Simulation summary

| Crystal | Space group | System | Theory | Remark | Result | observed |
|---|---|---|---|---|---|---|
| Ir3Co7 | P3m1, no. 156 | at a pressure of 2.5 GPa | rev-vdW-DF2 | - | density of states N(E) averaged over approximately EF ± 0.2 eV 1.068 states/eV per atom; spin polarization near the Fermi level -21.53 %; largest local spin magnetic moment μ_spin 1.636 Bohr magnetons | - |
| Ti4VCrC4 | C2/m, no. 12 | (001) biaxial strain, ε = -1.2% | r²SCAN | - | density of states N(E) averaged over approximately EF ± 0.2 eV 0.540 states/eV per atom | - |
| Ag4In | Ccce, no. 68 | - | PBEsol | - | density of states N(E) averaged over approximately EF ± 0.2 eV 0.280 states/eV per atom | - |
| GeSiCSn | Pmn2_1, no. 31 | [100] axis strained uniaxially by +1.5% | PBEsol | - | density of states N(E) averaged over approximately EF ± 0.2 eV 0.278 states/eV per atom; axial stress under uniaxial loading (tensile positive) 2.281 GPa | - |
| α-titanium | - | (0001) biaxial strain, ε = +1% | r²SCAN | - | density of states N(E) averaged over approximately EF ± 0.2 eV 0.909 states/eV per atom; average Fermi velocity 3.172 10⁵ m/s; strain energy Es 2.327 meV/atom; direction-averaged in-plane stress σip (positive for tension) 2.125 GPa | - |
| InGa2Bi3 | P3m1 | -0.8% biaxial strain in the (0001) plane | PBEsol+D3 | - | density of states N(E) averaged over approximately EF ± 0.2 eV 0.113 states/eV per atom | - |
| Ag2Sb | P4/nmm | - | PBEsol | - | density of states N(E) averaged over approximately EF ± 0.2 eV 0.357 states/eV per atom | - |
| CoPdGeSi | Pmm2, no. 25 | same cell size and shape as CoNiGeSi | PBE | - | density of states N(E) averaged over approximately EF ± 0.2 eV 0.486 states/eV per atom; average Fermi velocity 3.485 10⁵ m/s; largest local spin magnetic moment μ_spin 0.189 Bohr magnetons | - |
| ScNi5 | P6/mmm, no. 191 | -2.4% [0001] uniaxial strain, lateral dimensions fixed | PBE | - | density of states N(E) averaged over approximately EF ± 0.2 eV 0.984 states/eV per atom; spin polarization near the Fermi level -23.52 %; largest local spin magnetic moment μ_spin 0.386 Bohr magnetons; strain energy Es 8.581 meV/atom; axial stress under uniaxial loading (tensile positive) -8.521 GPa | - |
| zirconium carbide | Fm-3m, no. 225 | same cell size and shape as TiC | PBEsol | - | density of states N(E) averaged over approximately EF ± 0.2 eV 0.127 states/eV per atom | - |
| Ta2S5 | Cmmm, no. 65 | - | r²SCAN | - | density of states N(E) averaged over approximately EF ± 0.2 eV 0.502 states/eV per atom | - |
| ilmenite silver bismuthate | - | (0001) biaxial strain, ε = -1.6% | PBE | doubtful | density of states N(E) averaged over approximately EF ± 0.2 eV 0.212 states/eV per atom | - |
| Fe3Co2Pd | P4/mmm | - | PBE | - | density of states N(E) averaged over approximately EF ± 0.2 eV 0.698 states/eV per atom; spin polarization near the Fermi level -58.67 %; largest local spin magnetic moment μ_spin 2.887 Bohr magnetons | - |
| BaSrRu2O6 | Fm-3m, no. 225 | - | PBEsol | - | density of states N(E) averaged over approximately EF ± 0.2 eV 0.564 states/eV per atom; spin polarization near the Fermi level 8.43 %; largest local spin magnetic moment μ_spin 0.999 Bohr magnetons | - |
| TaSnS4 | - | isolated sheet | PBE | doubtful | density of states N(E) averaged over approximately EF ± 0.2 eV 0.215 states/eV per atom | - |
| MnFeNi6 | P4/mmm, no. 123 | (110) biaxial strain, ε = -2.4% | PBE | - | density of states N(E) averaged over approximately EF ± 0.2 eV 0.725 states/eV per atom; spin polarization near the Fermi level -35.96 %; largest local spin magnetic moment μ_spin 3.208 Bohr magnetons; strain energy Es 17.37 meV/atom; direction-averaged in-plane stress σip (positive for tension) -9.978 GPa | - |
| ZrTi2PdSi4 | Pm, no. 6 | [010] axis strained uniaxially by +1.5% | PBEsol | doubtful: the average over energy may be far from the value at the Fermi level itself, and can even change the other way | density of states N(E) averaged over approximately EF ± 0.2 eV 0.617 states/eV per atom | - |
| NaCoF3 | Cmcm | - | WC | - | density of states N(E) averaged over approximately EF ± 0.2 eV 0.968 states/eV per atom; spin polarization near the Fermi level -100 %; largest local spin magnetic moment μ_spin 2.613 Bohr magnetons | NaCoF3 (Pnma): ordered moment = 3.4 μB (for Co, 4.2 K) |
| L10 NiFe | - | input structure: Cmmm, No. 65 | WC | - | density of states N(E) averaged over approximately EF ± 0.2 eV 0.626 states/eV per atom; spin polarization near the Fermi level -28.04 %; largest local spin magnetic moment μ_spin 2.543 Bohr magnetons | Fe0.5Ni0.5 (alloy, Fm-3m): ordered moment = 2.6 μB (for Fe, neutron diffraction and magnetometry) |
| CaRu2ZrO6 | R32 | - | PBE | - | density of states N(E) averaged over approximately EF ± 0.2 eV 0.610 states/eV per atom; spin polarization near the Fermi level -32.73 %; largest local spin magnetic moment μ_spin 0.582 Bohr magnetons | - |
| Ba2MnHgS4 | P4/mmm, no. 123 | applied [100]–[001] shear of +3% | PBE | - | density of states N(E) averaged over approximately EF ± 0.2 eV 0.240 states/eV per atom; spin polarization near the Fermi level -71.30 %; largest local spin magnetic moment μ_spin 3.656 Bohr magnetons; strain energy Es 0.269 meV/atom; shear stress σs 0.099 GPa | - |
| ZrSnSe4 | P-4m2, no. 115 | - | revPBE | - | density of states N(E) averaged over approximately EF ± 0.2 eV 0.188 states/eV per atom | - |
| RuIr | P-6m2 | -2% biaxial strain in the (0001) plane | PBEsol | - | density of states N(E) averaged over approximately EF ± 0.2 eV 0.872 states/eV per atom; average Fermi velocity 5.808 10⁵ m/s; strain energy Es 29.11 meV/atom; direction-averaged in-plane stress σip (positive for tension) -17.59 GPa | - |
| BaLaCo2O6 | P4/mmm, no. 123 | (001) biaxial strain, ε = -2% | PBEsol | - | density of states N(E) averaged over approximately EF ± 0.2 eV 0.831 states/eV per atom; spin polarization near the Fermi level -78.95 %; strain energy Es 6.435 meV/atom; direction-averaged in-plane stress σip (positive for tension) -4.119 GPa | - |
| Sb2B3N5 | R3m, no. 160 | [0001] axis strained uniaxially by +2% | PBE | - | density of states N(E) averaged over approximately EF ± 0.2 eV 0.302 states/eV per atom | - |
| YCo2Ge2 | I4/mmm, no. 139 | - | PBEsol | - | density of states N(E) averaged over approximately EF ± 0.2 eV 0.627 states/eV per atom | - |
| PtCo3GeSi3 | R3, no. 146 | at a pressure of 7.5 GPa | r²SCAN | - | density of states N(E) averaged over approximately EF ± 0.2 eV 0.410 states/eV per atom | - |
| niobium diselenide | P6_3/mmc, no. 194 | - | PBE+D3(BJ) | - | density of states N(E) averaged over approximately EF ± 0.2 eV 0.918 states/eV per atom; isotropically averaged Drude plasma energy 2.996 eV; ħω_p,ab 3.291 eV; Drude plasma energy ħω_p along the c axis 2.293 eV; direction-averaged ρλ 15.95 10⁻¹⁶ Ω m²; bulk resistivity × MFP, basal plane 12.18 10⁻¹⁶ Ω m² | plasma energy = 1.21 eV (along c, conductivity sum rule to 8), plasma energy = 2.71 eV (in the basal plane, from the integrated optical conductivity, on a single crystal), plasma energy = 1.21 eV (along c, from the integrated optical conductivity, on a single crystal) |
| VZr2CN2 | I4mm, no. 107 | - | PBE | doubtful | density of states N(E) averaged over approximately EF ± 0.2 eV 0.581 states/eV per atom; isotropically averaged Drude plasma energy 4.759 eV; ħω_p,ab 5.418 eV; Drude plasma energy ħω_p along the c axis 3.037 eV; direction-averaged ρλ 9.201 10⁻¹⁶ Ω m²; bulk resistivity × MFP, basal plane 7.296 10⁻¹⁶ Ω m² | - |
| HfZn2Ge | P4/mmm, no. 123 | - | PBE | - | density of states N(E) averaged over approximately EF ± 0.2 eV 0.389 states/eV per atom; average Fermi velocity 6.869 10⁵ m/s | - |
| CuSbTe2 | R3m | at 4 GPa | PBEsol | - | density of states N(E) averaged over approximately EF ± 0.2 eV 0.549 states/eV per atom; average Fermi velocity 6.685 10⁵ m/s | - |
| niobium disulfide | P-3m1, no. 164 | (0001) biaxial strain, ε = +2% | r2SCAN+rVV10 | - | density of states N(E) averaged over approximately EF ± 0.2 eV 0.670 states/eV per atom; average Fermi velocity 4.228 10⁵ m/s; strain energy Es 8.915 meV/atom; direction-averaged in-plane stress σip (positive for tension) 3.671 GPa | - |